Simulation summary

## Na3BN2 (P21/c), Hg substituting for B, 1 in 4
MS2 results
remark: doubtful: it includes the strain energy of another functional's geometry
substitution energy: 5.5 eV

## GeSiO4(010) slab (Cmmm, orthorhombic), 15.3 Å thick
GGA-PBEsol results
electron affinity: 5.5 eV

## AlN (F-43m), (110) surface, 6.2 Å film
PBE+D3 results
ionization energy: 5.7 eV
experiment: AlN (P63mc): ionisation energy = 9.5 eV (air-exposed epitaxial film, unchanged after sputter and anneal, synchrotron ARUPS)

## tungstenite (WS2) (P63/mmc, hexagonal), two-dimensional crystal, thickness of 4 layers
rev-vdW-DF2 results
ionization energy: 5.4 eV
experiment: WS2 (R3m): ionisation energy = 5.74 eV (film, 1 layer)

## GaInSe2 (R3m, rhombohedral)
r2SCAN+D4 results
calculated smallest direct gap: 0.749 eV

## WN (P63mc), (10-10) surface, 10.1 Å film
GGA-PBEsol results
remark: doubtful: it includes the strain energy of another functional's geometry
surface energy: 1.5 J/m2

## TaMoC2 (Imm2), (100) surface, 4.4 Å film
PET-OMAD-S (machine-learned potential) results
surface energy: 3.2 J/m2

## Al2GaPAs2 (I-4m2, tetragonal)
GGA-PBE results
mean electron effective mass: 0.12 m_e

## Ge2N2O (Cmc21, orthorhombic)
HSE06@PBE results
calculated band gap: 3.8 eV

## SrCaTiSnO6 (Pmmm)
MACE-MPA-0 (machine-learned potential) results
highest zone-centre vibration of the computed cell: 780.7 cm⁻¹

## NiCoGeSi3 (R3m, rhombohedral), Mn incorporated on the Ni sublattice, on 1 of 4 sublattice sites
PET-OMat-S (machine-learned potential) results
substitution energy: 0.8 eV

## epsilon-FeSi(001) slab, 4.4 Å thick
GGA-PBEsol results
net magnetic moment: 0.8 μB/atom